First-principles data

When ZnS (P3m1) is calculated with HSE06 (remark: without LO-TO splitting), the highest zone-center phonon is 343 cm⁻¹. In the lab, ZnS (F-43m) shows a highest zone-centre phonon of 277 cm⁻¹ (Raman scattering at room temperature). When As1 C1 Hf2 (R3m, #160) is calculated with r2SCAN (remark: doubtful: two programs disagree under PBEsol), the resistivity times mean free path, ρλ (along c) is 23.50 10⁻¹⁶ Ω m².